Simulation summary

1. layered alpha-lithium aluminate, +1.6% biaxial strain parallel to (112̄0), zero out-of-plane strain: PBEsol mean distance to the nearest neighbour 1.975 Å, shortest distance from O to its first shell of neighbours 1.923 Å, longest distance from O to its first shell of neighbours 2.145 Å
2. B3 Ga1 P4 [No. 215]: PET-OMAD-S (machine-learned potential) formation energy -0.2 eV/atom
3. zinc silicon nitride (ZnSiN₂) [No. 156]: LDA hole mass (harmonic mean over directions) 0.684 m_e
4. cubic perovskite potassium vanadium trifluoride: HSE06 (remark: not the ground state) largest spin moment on one atom 2.708 μB
5. RhSe2 [P42/mnm]: PBE volume 22 Å³/atom [measured: RhSe2 (Pa-3): volume = 17.84 Å³/atom (diffraction)]
6. Al4 As3 Sb1 [No. 121]: HSE06 calculated band gap 1.8 eV
7. CrB-type NbB [Cmcm]: PBE density of states within about 0.2 eV of the Fermi level 0.234 states/eV per atom, mean Fermi velocity 6.002 10⁵ m/s
8. Nb2 W1 [No. 164]: PBEsol resistivity times mean free path, ρλ (in the basal plane) 6.017 10⁻¹⁶ Ω m², resistivity times mean free path, ρλ (along c) 5.610 10⁻¹⁶ Ω m²
9. Lu1 Pd2 Si2 [No. 139]: PBEsol (remark: without LO-TO splitting) highest zone-center phonon 486 cm-1
10. Cu3NbS4 [I-42m]: r2SCAN volume 19 Å³/atom [measured: Cu3NbS4 (P-43m): volume = 20.80 Å³/atom (294 K, diffraction)]
11. α′-Ag₃In, under an applied pressure of 5 GPa: r2SCAN+D3(BJ) volume 17 Å³/atom [measured: Ag3In (Pm-3m) at ambient pressure: volume = 17.79 Å³/atom (diffraction)]
12. C1 Si1 Ta1 W1 [No. 156]: WC density of states within about 0.2 eV of the Fermi level 0.600 states/eV per atom, mean Fermi velocity 3.272 10⁵ m/s
13. H-phase Ti₂AlC: vdW-DF calculated band gap 0.0 eV [measured: band gap = 0 eV (MAX phase, a metal, no gap)]
14. Ru2Ti3 [I4/mmm], on the lattice of Ru2Al3: PBEsol resistivity from phonons at 300 K (in the basal plane) 7.318 μΩ cm, resistivity from phonons at 300 K (along c) 26.18 μΩ cm, electron-phonon coupling constant λ 0.186, electrons' mean free path at 300 K 13.12 nm
15. sodium chloride (NaCl), under an applied pressure of 8 GPa: SCAN electron effective mass 0.39 m_e
16. Pt2Si [I4/mmm]: LDA density of states within about 0.2 eV of the Fermi level 0.246 states/eV per atom, mean Fermi velocity 10.63 10⁵ m/s